First-principles data

r²SCAN gives MgFeO2 (R-3m) (remark: doubtful: it includes the strain energy of another functional's geometry) a ΔE_f of -2.08 eV per atom.
GGA-PBE gives YAuAs2 (P4/nmm, #129) a ΔE_f of -0.75 eV per atom.
GGA-PBEsol gives FeRhPtAl (Pmmm, #47) a ΔE_f of -0.54 eV per atom.
r²SCAN gives Lu2TaNbO8 (C2) a ΔE_f of -3.51 eV per atom.
PET-OMAD-S (machine-learned potential) gives AgBSi (P63/mmc, #194) a ΔE_f of 0.41 eV per atom.
PBE+D2 gives ScInAlN3 (C2/m) (remark: doubtful: it includes the strain energy of another functional's geometry) a ΔE_f of -0.93 eV per atom.
GGA-PBEsol gives Ba3ZnP2Se (P4/mmm) (remark: doubtful: it includes the strain energy of another functional's geometry) a ΔE_f of -1.15 eV per atom.
PET-OMat-S (machine-learned potential) gives RuNi (P3m1) a ΔE_f of 0.15 eV per atom.
MACE-MPA-0 (machine-learned potential) gives RbDyPdO3 (Imm2, #44) a ΔE_f of -1.88 eV per atom.
PET-MAD-S 1.6 (machine-learned potential) predicts that Zr3Ge3N8 (R3) has a ΔE_f of -0.80 eV per atom.
PBE+D3(BJ) gives Ge3S5Se (P3m1, #156) a ΔE_f of -0.32 eV per atom.
SevenNet-l3i5 (machine-learned potential) predicts that La2LuAlO6 (R-3, #148) has a ΔE_f of -3.39 eV per atom.
PET-OMat-S (machine-learned potential) predicts that AlB3As4 (C2/m, #12) (remark: doubtful: it includes the strain energy of another functional's geometry) has a ΔE_f of 0.10 eV per atom.
GGA-PBE gives MgCd5O6 (Cm, #8) a ΔE_f of -1.27 eV per atom.
GGA-PBE gives ordered Ta0.5Nb0.5C (P-3m1, #164) a ΔE_f of -0.28 eV per atom.
GGA-PBE predicts that Cd2Zn2S3Se (P3m1) has a ΔE_f of -0.67 eV per atom.
WC gives quartz-type gallium orthophosphate (remark: doubtful: it includes the strain energy of another functional's geometry) a ΔE_f of -2.02 eV per atom. In the lab, GaPO4 (P3121) shows a formation enthalpy of -2.441 eV/atom (trigonal).
LDA predicts that Pt3Se4Te2 (P-3m1, #164) (remark: doubtful: it includes the strain energy of another functional's geometry) has a ΔE_f of -0.36 eV per atom.
GGA-PBEsol gives lithium antimonide (P4/mmm, #123) a ΔE_f of -0.46 eV per atom.
r²SCAN gives Rb2SiBrI5 (I4mm, #107) a ΔE_f of -1.12 eV per atom.
GGA-PBEsol predicts that YPtSn2 (P4/mmm, #123) has a ΔE_f of -0.67 eV per atom.
PET-OMat-S (machine-learned potential) predicts that BeSc2P2S (P-6m2, #187) has a ΔE_f of -0.94 eV per atom.
SevenNet-0 (machine-learned potential) gives AuInAl (F-43m, #216) a ΔE_f of -0.29 eV per atom.
GGA-PBE gives HfNbTi2O8 (P-4m2, #115) a ΔE_f of -2.93 eV per atom.
GGA-PBE predicts that Sr2TiNbO6 (P4/mmm, #123) (remark: doubtful: it includes the strain energy of another functional's geometry) has a ΔE_f of -3.14 eV per atom.
GGA-PBE predicts that B2 PdCu has a ΔE_f of -0.12 eV per atom. Experiment gives PdCu (Pm-3m) a formation enthalpy of -25.3 kJ/mol, or -0.131 eV/atom.
PET-OMAD-S (machine-learned potential) predicts that MoSTe (Pm) (remark: doubtful: it includes the strain energy of another functional's geometry) has a ΔE_f of -0.57 eV per atom.
PBE+D3 gives In2GaSb3 (C222) a ΔE_f of -0.13 eV per atom.
GGA-PBEsol gives Mn2PtNi5 (Cmmm, #65) a ΔE_f of -0.14 eV per atom.
PET-OMAD-S (machine-learned potential) predicts that Re2SSeTe2 (P3m1, #156) (remark: doubtful: it includes the strain energy of another functional's geometry) has a ΔE_f of 0.04 eV per atom.
PET-OMat-S (machine-learned potential) predicts that AlGaSbAs (Cm, #8) has a ΔE_f of -0.24 eV per atom.
TPSS gives TaVS5 (I4mm, #107) (remark: doubtful: it includes the strain energy of another functional's geometry) a ΔE_f of -0.38 eV per atom.